BaPbTi2O6 in Amm2, #38 / WC / formation energy: -2.91 eV per atom
SnSiO4 in I41md / PBE+D3(BJ) / hole mass (harmonic mean over directions): 1.446 m_e
TiMoGe in P3m1, #156 / PBEsol / resistivity times mean free path, ρλ (in the basal plane): 16.33 10⁻¹⁶ Ω m² / resistivity times mean free path, ρλ (along c): 17.80 10⁻¹⁶ Ω m²
AlInGa4P4As2 in Cm, -1% biaxial strain in the (100) plane / MACE-MPA-0 (machine-learned potential) / energy relative to the unstrained cell: 2.253 meV/atom / mean in-plane stress, positive in tension: -1.639 GPa
ilmenite-type ZnSiO3 in R-3, #148, -1.5% uniaxial strain along [1-100] / rigid-ion Morse (force field) / volume: 9.0 Å³ per atom; vs lab value: unstrained ZnSiO3 (C2/c): volume = 11.05 Å³/atom (diffraction)
Sr3ZnFe2O6 in P4/mmm, #123 / SevenNet-l3i5 (machine-learned potential) / lowest optical phonon at the zone centre (negative if imaginary): 44.89 cm⁻¹
Li2NbBiS6 in R-3, #148 / AM05 / volume: 21.4 Å³ per atom
PbAsO3 in Fm-3m, at 8 GPa / PBEsol / theoretical band gap: 0.53 eV
NaTlCl3 in Fm-3m, #225 / r2SCAN / electron effective mass: 0.28 electron masses
FePtNi in P3m1 / SevenNet-l3i5 (machine-learned potential) / volume: 12.6 Å³ per atom
TiW2VSi4 in Pmm2, #25 / PBE / volume: 14.6 Å³ per atom
BaCu3Ga4 in P4/mmm, #123, +0.5% biaxial strain in the (001) plane / PBE / strain normal to the (001) plane: -0.474 %